Computed values

Task: estimate the WC result for a substitutional bismuth impurity at the tin site (Bi_Sn) in rutile tin dioxide (under +3% of biaxial strain in the (001) plane, 1 in 8).
Answer: ΔE_sub 2.44 eV

Task: estimate the r2SCAN result for a substitutional bismuth impurity at the nickel site (Bi_Ni) in orthorhombic F4MnNi [Cmmm] (1 in 4) (remark: doubtful: it includes the strain energy of another functional's geometry).
Answer: ΔE_sub 1.92 eV

Q: What does PBE give for alpha-tin [Fd-3m]?
A: The Poisson's ratio (Voigt–Reuss–Hill average) is 0.262, the isotropic aggregate VP is 3.416 km/s, the transverse wave speed cT in a polycrystalline solid is 1.940 km/s and the elastic Debye temperature θD is 193.0 K.
Experimentally, it has a Debye temperature of 210 K (gray). Experimentally, Sn (I41/amd) has a longitudinal speed of sound of 3.43 km/s and a transverse speed of sound of 1594 m/s (293 K). Experimentally, Sn (beta (white tin), I41/amd) has a Poisson's ratio of 0.33.

Task: estimate the SevenNet-0 (machine-learned potential) result for zircon-type hafnium silicate.
Answer: volume per atom 11.0 Å^3/atom
Experimentally, it has a volume of 10.73 Å³/atom (diffraction).

Task: estimate the PBE result for a (110)-oriented cubic CdCu2Zr surface [Fm-3m] (4.5 Å film).
Answer: surface energy γ 1.28 J/m2

Q: What does PBEsol give for a (11-20)-oriented hexagonal C2WZr surface [P-6m2] (9.1 Å film)?
A: The mean nearest-neighbour (NN) spacing is 2.126 Å, the vertical distance between the film's topmost and bottommost nuclei is 7.923 Å and the shortest interatomic distance d_min is 1.985 Å.

Task: estimate the r2SCAN result for a (001)-oriented rocksalt sodium bromide surface (6.0 Å film) (remark: doubtful: it includes the strain energy of another functional's geometry).
Answer: surface energy γ 0.17 J/m2
As measured, the (001) surface of NaBr (Fm-3m) has a surface energy of 0.178 J/m² ((001) face, extrapolated to 0 K, cleavage or contact angle).

Task: estimate the PBE result for a (001)-oriented orthorhombic Hf2MgO5 surface [Cmcm] (15.7 Å film).
Answer: ionization energy 5.43 eV

Q: What does WC give for a (10-10)-oriented slab of In2Sr (about 9 Å thick) (remark: doubtful)?
A: The D(E) averaged from about 0.2 eV below to about 0.2 eV above EF is 0.850 states/eV per atom.

Q: What does PET-OMat-S (machine-learned potential) give for cubic CsCdCl3 [Pm-3m]?
A: The Hill shear modulus is 14.25 GPa, the Hill Young's modulus EH is 36.74 GPa, the elastic stiffness constant C11 is 52.18 GPa, the elastic stiffness constant C12 is 17.35 GPa, the elastic stiffness constant C44 is 12.46 GPa and the Poisson's ratio (Voigt–Reuss–Hill average) is 0.289.

Q: What does PBE give for neutral interstitial hydrogen (H_i) in fcc silver (27-atom cell)?
A: The max. displacement of host atoms is 0.036 Å.

Task: estimate the PBE result for a neutral cadmium-on-arsenic antisite (Cd_As) in trigonal As2CaCd2 [P-3m1] (30-atom cell) (remark: doubtful: the moment doesn't fit the electron count, so bands are partly filled on this k-mesh).
Answer: total magnetization of the cell 1.235 μ_B and maximum local spin moment 0.103 μ_B

Q: What does LDA give for orthorhombic BNiPb2Ti5 [Amm2] (remark: doubtful)?
A: The volume per atom is 15.8 Å^3/atom.

Q: What does PET-OMat-S+D3(BJ) (machine-learned potential) give for InGa3Se4 [Pm]?
A: The E_f is -0.53 eV per atom.

Q: What does HSE06@PBE give for monoclinic KOSY [P2/m]?
A: The calculated energy band gap is 3.38 eV.

Task: estimate the SevenNet-0+D3(BJ) (machine-learned potential) result for a substitutional bromine impurity at the selenium site (Br_Se) (next to 3 Ga) in rhombohedral GaInSe2 [R3m] (under +2% of biaxial strain in the (0001) plane (on the ordered crystal's own axes), 1 in 14).
Answer: ΔE_sub -0.30 eV

Q: What does r2SCAN give for the (11-20) surface of rhombohedral CuCrS2 (copper chromium disulfide) [R3m] (3.5 Å film)?
A: The surface energy γ is 0.59 J/m2.

Q: What does r2SCAN give for a (110)-oriented rutile-type silica surface (8.9 Å film)?
A: The conduction band minimum below the vacuum level is 3.62 eV.
Experimentally, SiO2 (amorphous) has an electron affinity of 0.9 eV (298 K).

Q: What does r2SCAN give for a (11-20)-oriented rhombohedral HgPbS2 surface [R3m] (6.1 Å film)?
A: The mean nearest-neighbour (NN) spacing is 2.531 Å, the vertical distance between the film's topmost and bottommost nuclei is 4.338 Å and the shortest interatomic distance d_min is 2.404 Å.

Q: What does PBE0 give for a neutral tellurium-on-germanium antisite (Te_Ge) in rhombohedral germanium telluride (under +1.6% of biaxial strain in the (0001) plane, 32-atom cell)?
A: The total magnetization of the cell is 2 μ_B and the maximum local spin moment is 0.479 μ_B.

Task: estimate the PBE+D3(BJ) result for a freestanding sheet of trigonal SiTe2 (silicon ditelluride) [P-3m1] (3 layers).
Answer: energy of cleavage 0.46 J/m2

Q: What does r²SCAN+rVV10 give for a freestanding sheet of yellow thallium(I) iodide (1 layer)?
A: The conduction band minimum below the vacuum level is 2.22 eV.
When TlI (Cmcm) is measured, the electron affinity is 3 eV.

Q: What does PBEsol give for a substitutional antimony impurity at the tin site (Sb_Sn) in Heusler Fe2SnTi [Fm-3m] (1 in 8) (remark: doubtful)?
A: The spin polarization near EF is 2.65 %.

Q: What does PBE give for the (001) surface of Al4GeO8 [C2/m] (7.6 Å film)?
A: The ionization energy is 6.58 eV.

Q: What does SevenNet-0 (machine-learned potential) give for L10 PdPt [P4/mmm]?
A: The elastic Debye temperature θD is 228.6 K.

Q: What does HSE06@PBE give for a freestanding sheet of tetragonal Bi2OS2 [P4/nmm] (1 layer)?
A: The conduction band minimum below the vacuum level is 3.99 eV.

Q: What does PBE give for a substitutional indium impurity at the gallium site (In_Ga) in CsCl-type GaNi (1 in 16)?
A: The ΔE_sub is 0.78 eV.

Task: estimate the PET-OMAD-S (machine-learned potential) result for monoclinic Al8NbTaTi2 [Cm].
Answer: volume per atom 15.7 Å^3/atom

Q: What does SevenNet-l3i5 (machine-learned potential) give for trigonal As2O6Pb [P-31m]?
A: The volume per atom is 13.3 Å^3/atom.

Q: What does PBEsol give for a substitutional aluminum impurity at the tin site (Al_Sn) (next to 6 Se) in a sheet of SSe3Sn2 (1 in 12) (remark: doubtful: it includes the strain energy of another functional's geometry)?
A: The ΔE_sub is -0.39 eV.

Q: What does PBEsol give for a (001)-oriented rutile germania surface (4.3 Å film)?
A: The surface energy γ is 2.48 J/m2.

Q: What does PBE give for a (010)-oriented orthorhombic Mo2NbTi surface [Imm2] (4.5 Å film)?
A: The mean nearest-neighbour (NN) spacing is 2.580 Å, the vertical distance between the film's topmost and bottommost nuclei is 2.268 Å and the shortest interatomic distance d_min is 2.578 Å.